DFT (r2SCAN) predicts that orthorhombic PtNa2O2 (space group Immm) has a cell volume per atom of 13.5 Å³/atom. Experimentally, it has a volume of 13.71 Å³/atom (diffraction). DFT (r2SCAN) predicts that Ca2ZrTiO6 (space group P21/c) has a root-mean-square displacement of Ca along one axis at 0 K of 0.049 Å, a root-mean-square displacement of Zr along one axis at 0 K of 0.033 Å, a root-mean-square displacement of Ti along one axis at 0 K of 0.039 Å and a root-mean-square displacement of O along one axis at 0 K of 0.057 Å. DFT (r2SCAN) predicts that monoclinic MgAg2SiSe3S (space group Cm) has a RI for light linearly polarised in the direction θ = 84° (from z), φ = 180° (from x) of 2.383, a refractive index for light polarized along the b axis of 2.411 and a RI for light linearly polarised in the direction θ = 6° (from z), φ = 0° (from x) of 2.540. DFT (r2SCAN) gives cubic Ge3N4 (space group I-43d) a root-mean-square displacement of Ge along one axis at 0 K of 0.033 Å and a root-mean-square displacement of N along one axis at 0 K of 0.050 Å.